According to DFT-r2SCAN, delta-NaAsSe₂ has a V/N of 26.8 Å³ per atom. In the lab, it shows a volume of 26.13 Å³/atom (diffraction).

According to SCAN, V₅Ge₃ [I4/mcm] has a site-resolved spin magnetic moment of V of 0.80 μ_B.

According to B3LYP, zirconium trisulfide (ZrS₃) [P2₁/m] (remark: it relaxed far from the starting structure; the highest polar mode's) has a frequency of the q = 0 transverse optical mode of 535 cm^-1.

According to DFT-PBE, rocksalt nickel oxide has a frequency of the q = 0 transverse optical mode of 330 cm^-1. Experiment gives it a zone-centre TO phonon of 387 cm⁻¹ (298 K, neutron scattering).

According to r2SCAN+D4, rocksalt strontium telluride has a theoretical VBM–CBM gap of 2.14 eV. Experiment gives it a smallest direct gap of 3.6 eV (optical spectroscopy).

At the revPBE+D3 level, Ni2Si [Pnma] shows a bulk elastic modulus of 224 GPa. Experiment gives Ni2Si (Pnma) a bulk modulus of 147 GPa (Pbnm, third-order Birch-Murnaghan fit to 75 GPa, X-ray diffraction).

At the rev-vdW-DF2 level, HfAu₃ [Pmmn] shows an enthalpy of formation of -0.51 eV/atom.

At the SCAN level, disodium octaborate (Na₂B₈O₁₃) [P2₁/c] shows an a of 8.337 Å, a lattice parameter b of 17.717 Å, a lattice constant c of 6.474 Å and a lattice angle β of 97.34 °.

At the HSE06+D3 level, RbSc(SeO3)2 [P63mc] shows an a of 5.585 Å and a lattice constant c of 11.902 Å. In experiments on RbSc(SeO3)2 (P63mc), a = 5.593, c = 12.233 Å (298 K, diffraction).

At the PBE+D3 level, zirconium silicon sulfide (ZrSiS) [P4/nmm] (remark: the same as without the splitting, since it is a metal in PBE+D3) shows a highest Γ phonon frequency (with NAC) of 366 cm^-1.

According to LDA+U, fluorite terbium dioxide [Fm3̄m] (4f in valence) has an enthalpy of formation of -3.13 eV/atom. Experiment gives it a formation enthalpy of -971.4 kJ/mol (powder, solution calorimetry on a series of terbium oxides).

According to PBE+D3, cubic zirconium carbide has an elastic tensor component C33 of 497 GPa, an elastic tensor component C44 of 155 GPa and an elastic tensor component C66 of 155 GPa. In the lab, ZrC (Fm-3m) shows a C44 of 159.3 GPa (cubic, single crystal, 298 K).

According to AM05, C15 GdFe₂ has a site-resolved spin magnetic moment of Gd of 7.19 μ_B and a site-resolved spin magnetic moment of Fe of 1.75 μ_B.

According to AM05, CuInTe2 [I-42d] has a sound velocity, longitudinal of 3.56 km s⁻¹, a transverse sound velocity vt of 1.88 km s⁻¹ and a θ_Debye of 200 K. When it is measured, the longitudinal speed of sound is 3.516 km/s (polycrystal, 295 K, ultrasonic pulse-echo), the transverse speed of sound is 1.85 km/s (at room temperature, by ultrasonic pulse-echo, on a polycrystal) and the Debye temperature is 195 K (calorimetric, specific heat).

According to r2SCAN+rVV10, thallium vanadium sulfide (Tl₃VS₄) [I4̄3m] has a theoretical Eg (direct) of 2.11 eV. Measurements on Tl3VS4 (I-43m) find a band gap of 1.8 eV.

According to vdW-DF2, europium monoxide (EuO) [Fm3̄m] has an enthalpy of formation of -3.08 eV/atom. In the lab, it shows a formation enthalpy of -592 kJ/mol (298 K).